Calculated properties

formula; space group; case; method; remark; result; measured
MgY₃N; Pmmm, No. 47; -; HSE06; -; calculated energy band gap 0.00 eV; -
Pb₂CaSnTe₄; P2/m, No. 10; -; r2SCAN; -; enthalpy of formation -0.79 eV atom⁻¹; -
MgGeAs2; I-42d; -; HSEsol; -; calculated energy band gap 1.58 eV; -
TaNb₃C₄; Pm3̄m, No. 221; -; MACE-MPA-0 (machine-learned potential); -; "Voigt–Reuss–Hill shear modulus 188.7 GPa; E_Hill 479.5 GPa; single-crystal elastic constant C11 690.0 GPa; single-crystal elastic constant C12 178.3 GPa; single-crystal elastic constant C44 153.6 GPa; polycrystalline Poisson's ratio ν (Hill average) 0.271"; -
MnAu₂Ga; Fm3̄m, No. 225; +2.4% uniaxial strain along [110]; r2SCAN+rVV10; -; net magnetization 1.03 μ_B/atom; -
Ca₂AuPd; P4/mmm, No. 123; -; rev-vdW-DF2; without LO-TO splitting; maximum zone-center phonon frequency (no LO-TO splitting) 204 cm-1; -
GeBiTe₂Se; C2, No. 5; -; r2SCAN+rVV10; doubtful: it includes the strain energy of another functional's geometry; GeBiTe₃–GeBiSe₃ mixing energy (P3̄1m endmembers as reference) 7.552 meV/atom; -
h-BN; P63/mmc; +3.6% shear strain between [11-20] and [0001]; r2SCAN+rVV10; -; "strain energy 0.213 meV/atom; stress in shear 0.217 GPa"; -
Ag₄Cd₂Si₂Se₇S; Pm, No. 6; -; PBEsol; -; "harmonic average of the effective mass of holes over crystal directions 0.315 m0; Voigt–Reuss–Hill shear modulus 15.45 GPa; E_Hill 42.47 GPa; maximum zone-centre phonon frequency ω_max of the modelled cell 466.9 cm-1; Ag₂CdSiS₄–Ag₂CdSiSe₄ mixing energy (Pmn21 endmembers as reference) -0.640 meV/atom; polycrystalline Poisson's ratio ν (Hill average) 0.374"; -
SrAsH; P2₁/m, No. 11; -; HSE06; -; lowest optical phonon frequency at Γ (imaginary shown as negative) 62.56 cm-1; -
La₂PdZnO₆; R3̄, No. 148; -; MACE-MPA-0+D3(BJ) (machine-learned potential); -; mean atomic volume 12.5 Å3/atom; -
CuPt-ordered Ga₂AsSb; R3m, No. 160; +3% biaxial strain in the (0001) plane; r2SCAN; -; relative change in the (0001) interplanar spacing -1.255 %; -
Ca₄Pt₂FeNiN₂; I4/mmm, No. 139; -1.6% biaxial strain in the (001) plane; r2SCAN; -; "unit cell dimension a 6.901 Å; lattice constant c 7.212 Å; crystallographic density Dx 6.701 g cm⁻³; average distance from each atom to its closest neighbor 2.304 Å; distance from nitrogen to the closest atom in its first coordination shell 1.803 Å; maximum first-shell N–neighbour separation r_max 1.803 Å"; -
Zr₄CuGa; I422, No. 97; -; SG4; -; electronic density of states near the Fermi level (within about 0.4 eV) 1.061 states/eV per atom; -
wurtzite BeO; -; +0.75% biaxial strain in the (11-20) plane; PBE0; -; calculated energy band gap 10.15 eV; unstrained BeO (wurtzite, P63mc): band gap = 10.63 eV (77 K, direct)
Ba3SrTaNbO9; P3m1; -; r2SCAN; -; "mean electronic dielectric constant ε∞ 4.162; direction-averaged n(0) 2.040; Δn (ne − no) -0.068"; -
CdHg₅S₄Te₂; P3m1, No. 156; +1% uniaxial strain along [11-20]; HISS; -; calculated energy band gap 0.00 eV; -
wurtzite BP; -; +1.6% uniaxial strain along [11-20]; CAM-B3LYP; -; "calculated minimum vertical band gap 6.453 eV; strain energy 3.702 meV/atom; uniaxial stress σ (positive in tension) 6.618 GPa"; BP (F-43m): smallest direct gap = 4.25 eV (film, photo- and electroreflectance)
Ca2Ni3As; R-3m; -; PBEsol; -; enthalpy of formation -0.41 eV atom⁻¹; -
Ta₃TiRh₄; I4/mmm, No. 139; -; HSE06; -; electronic density of states near the Fermi level (within about 0.2 eV) 0.681 states/eV per atom; -
Pt4NiHg; P4/mmm; -; GAM; -; "electronic density of states near the Fermi level (within about 0.4 eV) 1.078 states/eV per atom; spin polarisation of the electronic states near the Fermi level -36.96 %; largest local spin magnetic moment μ_spin 0.933 μB"; -
HfTaMo2; Fm-3m; -; SCAN; -; enthalpy of formation -0.09 eV atom⁻¹; -
Ni₆BiSb; Cmmm, No. 65; -; MACE-MPA-0 (machine-learned potential); -; "transverse sound velocity vt of the polycrystalline aggregate 2.131 km s⁻¹; ΘD (elastic) 300.6 K"; -
Sn9Si; R3m; -; r2SCAN; -; "unit cell dimension a 4.569 Å; lattice constant c 55.94 Å; crystallographic density Dx 5.402 g cm⁻³; average distance from each atom to its closest neighbor 2.767 Å; distance from tin to the closest atom in its first coordination shell 2.612 Å; maximum first-shell Sn–neighbour separation r_max 2.850 Å"; -
ScZrSnC; P3̄m1, No. 164; -; HSE06; -; "electronic density of states near the Fermi level (within about 0.2 eV) 0.366 states/eV per atom; Voigt–Reuss–Hill shear modulus 78.23 GPa; E_Hill 192.5 GPa; single-crystal elastic constant C11 231.5 GPa; single-crystal elastic constant C12 73.41 GPa; single-crystal elastic constant C13 59.59 GPa"; -
SrSc₂HfO₆; P3̄m1, No. 164; -; PBEsol; doubtful; harmonic average of the effective mass of holes over crystal directions 1.592 m0; -
Cd3Hg3Se5Te; P3m1; -0.5% biaxial strain in the (10-10) plane; Stillinger-Weber (force field); -; mean atomic volume 28.6 Å3/atom; -
RbCsAg₃AuSb₂; Cm, No. 8; -; PBEsol; -; enthalpy of formation -0.11 eV atom⁻¹; -
Ca₃Ag₂Si; P4/mmm, No. 123; on the lattice of Ca3Ag2Ga; HSE06; -; calculated energy band gap 0.00 eV; -
KAsF₄; C2, No. 5; -; PBEsol; doubtful; harmonic average of the effective mass of holes over crystal directions 6.737 m0; -
CaICl; C2/m, No. 12; -; r2SCAN+D3(BJ); -; calculated energy band gap 4.50 eV; -
MoPt₂Au₂; P3̄m1, No. 164; +1% uniaxial strain along [1-100]; r2SCAN; -; "unit cell dimension a 2.827 Å; lattice constant c 11.85 Å; crystallographic density Dx 17.97 g cm⁻³; average distance from each atom to its closest neighbor 2.750 Å; distance from gold to the closest atom in its first coordination shell 2.792 Å; maximum first-shell Au–neighbour separation r_max 3.033 Å"; -